tetragonal WSi2 (I4/mmm): theory against experiment

Lattice constant a. Calculations give 3.161 Å with HSE06+D3, 3.243 Å with RPBE, 3.186 Å with DFT (LDA), 3.239 Å with revPBE, 3.223 Å with optB86b-vdW, 3.204 Å with DFT-PBEsol, 3.201 Å with hybrid DFT (HSE06), 3.229 Å with DFT-PBE, 3.221 Å with vdW-DF3-opt2, 3.198 Å with SCAN, 3.213 Å with DFT (r2SCAN), 3.297 Å with vdW-DF2, 3.204 Å with PBE0 and 3.189 Å with HSEsol. Measurements give 3.211 Å (C11), 3.21 Å (MoSi2 type), 3.212 Å (tetragonal) and 3.218 Å (MoSi2 type).

Volume. Calculations give 13.8 Å³/atom with revPBE, 13.23 Å³/atom with r²SCAN+D3, 13.27 Å³/atom with SCAN, 13.67 Å³/atom with DFT-PBE, 13.31 Å³/atom with hybrid DFT (HSE06), 13.42 Å³/atom with DFT (r2SCAN), 13.38 Å³/atom with PET-OMAD-S (machine-learned potential), 13.38 Å³/atom with DFT-PBEsol, 13.14 Å³/atom with DFT (LDA), 13.34 Å³/atom with PBE0, 13.74 Å³/atom with PW91, 13.34 Å³/atom with MS2, 13.6 Å³/atom with BEEF-vdW and 13.35 Å³/atom with r²SCAN+rVV10. Measurements give 13.48 Å³/atom (diffraction).

Lattice constant c. Calculations give 7.794 Å with hybrid DFT (HSE06), 7.773 Å with r²SCAN+D3, 7.858 Å with BEEF-vdW, 7.805 Å with AM05, 7.717 Å with HSE06+D3, 7.947 Å with BLYP, 7.819 Å with DFT-PBEsol, 7.798 Å with PBE0, 7.868 Å with DFT-PBE, 7.882 Å with optB88-vdW, 7.897 Å with RPBE, 7.889 Å with revPBE, 7.819 Å with r²SCAN-L and 7.772 Å with DFT (LDA). Experiment gives 7.829 Å (C11, tetragonal), 7.9 Å (tetragonal), 7.868 Å (C11) and 7.87 Å (body-centered tetragonal, X-ray diffraction).

Thermal expansion at 300 K. Calculations give 6.4 10⁻⁶/K with DFT (r2SCAN) and 6.4 10⁻⁶/K with r²SCAN, quasi-harmonic to first order. Measurements give 8.28 10⁻⁶/K (C11b), 7.8 10⁻⁶/K (ceramic, mean up to the upper temperature) and 8.2 10⁻⁶/K (tetragonal).

Density. Calculations give 9.714 g/cm³ with DFT-PBE, 9.96 g/cm³ with MS2, 10 g/cm³ with revTPSS, 10.11 g/cm³ with DFT (LDA), 9.93 g/cm³ with DFT-PBEsol, 9.95 g/cm³ with r²SCAN+rVV10 and 9.9 g/cm³ with DFT (r2SCAN). In the lab it is 9.75 g/cm³ (MoSi2 type (C11b), X-ray density).

Lattice thermal conductivity at 300 K. Calculations give 30 W/(m K) with DFT (r2SCAN). Experiment gives 0.48 W/(cm K), or 48 W/(m K) (thermal conductivity, tetragonal), 47.7 W/(m K) (thermal conductivity, 293 K), 46 W/(m K) (thermal conductivity, 298 K) and 45 W/(m K) (thermal conductivity, tetragonal).